DFT results

* Au2Ni4MnMgN2 (I4/mmm, tetragonal), -3% biaxial strain in the (100) plane, other dimensions held: PBEsol (remark: not the ground state) net magnetization 0.34 μB per atom
* Ti3CuZn2 (P4/mmm): PBEsol (remark: doubtful) net magnetization 0.06 μB per atom
* CoBaSiO6 (P312, trigonal): HSE06 (remark: not the ground state) net magnetization 0.33 μB per atom
* L12 Pt3Ni (Pm-3m), +6.75% shear strain between [110] and [001]: r2SCAN net magnetization 0.41 μB per atom
* VTiBr6 (P-31m, trigonal): PBEsol+SOC net magnetization 0.00 μB per atom
* CoFeMn2Y2Ge4 (C222, orthorhombic): MVS net magnetization 1.16 μB per atom
* V2Se3Te (P-6m2), on the lattice of Mo2Se3Te: r²SCAN+D3(BJ) net magnetization 0.34 μB per atom
* Fe2CaBa3Se9 (P3m1, trigonal): HISS (remark: not the ground state) net magnetization 0.02 μB per atom
* Zn3MnTe4 (P-42m, tetragonal): HISS net magnetization 0.00 μB per atom
* RuSrTeO6 (P312, trigonal), at 10 GPa: optB88-vdW net magnetization 0.22 μB per atom
* Ni2TiSi2 (P4/mbm, tetragonal), on the lattice of MoNi2Si2: LAK (remark: doubtful) net magnetization 0.07 μB per atom
* IrAgNiCo (Pmm2, orthorhombic), -1% uniaxial strain along [010]: r2SCAN net magnetization 0.92 μB per atom
* TaVO4 (I41md, tetragonal): r2SCAN net magnetization 0.33 μB per atom
* Ag3Ti2Hf (P4/mmm, tetragonal), on the lattice of HfTi2Zn3: HSE06 net magnetization 0.55 μB per atom
* NiGa2S4 (C2/m), -4.5% uniaxial strain along [010]: r²SCAN+rVV10 net magnetization 0.00 μB per atom
* V4SnN2Se (P-6m2): PBEsol net magnetization 0.07 μB per atom
* Ga2FeTe4 (P-42m, tetragonal), -1.2% uniaxial strain along [001]: HISS (remark: not the ground state) net magnetization 0.57 μB per atom
* AgCo4Nb (F-43m, cubic): PBEsol+SOC net magnetization 0.51 μB per atom
* Pd9Al2Mn (P-3m1, trigonal): PBEsol net magnetization 0.34 μB per atom
* NbVO4 (Cmm2, orthorhombic): SCAN net magnetization 0.33 μB per atom
* PbVO2 (R-3m, rhombohedral), +1% uniaxial strain along [1-100]: HSE06 net magnetization 0.49 μB per atom
* L10 PtCo: r2SCAN net magnetization 1.21 μB per atom; vs experiment: net moment = 1.2 μB/atom
* CoPdNi2 (R3m), +2.4% biaxial strain in the (0001) plane, other dimensions held: LDA net magnetization 0.85 μB per atom
* HfMnO3 (R-3, rhombohedral): PBEsol net magnetization 0.00 μB per atom
* Ni4CaO8 (R-3m, rhombohedral), -1.5% uniaxial strain along [0001]: r2SCAN net magnetization 0.15 μB per atom
* CuAgCoBr4 (I-4): LDA+U net magnetization 0.43 μB per atom
* SnV4Te8 (F-43m, cubic): optPBE-vdW net magnetization 0.34 μB per atom
* FeMnB2 (Amm2, orthorhombic): AM05 net magnetization 0.75 μB per atom; vs experiment: FeMnB2 (alloy, Pnma): saturation moment per atom = 0.6816 μB (magnetometry)
* L12 CoNi3 (Pm-3m, cubic), +0.8% biaxial strain in the (001) plane: HSE06 (remark: doubtful: the cells may be in different spin or electronic states, so their differences needn't come from the stated change) net magnetization 1.20 μB per atom; vs experiment: unstrained Co0.25Ni0.75 (alloy, Fm-3m): saturation moment per atom = 0.89 μB
* PtNi (R-3m): HISS net magnetization 0.66 μB per atom; vs experiment: PtNi (disordered, Fm-3m): saturation moment per atom = 0.25 μB (disordered, vibrating sample magnetometer)
* CoKO2 (P4/nmm, tetragonal), +1% biaxial strain in the (001) plane: LDA (remark: not the ground state) net magnetization 1.00 μB per atom
* Ni5Au (P4/mmm): r²SCAN+rVV10 net magnetization 0.60 μB per atom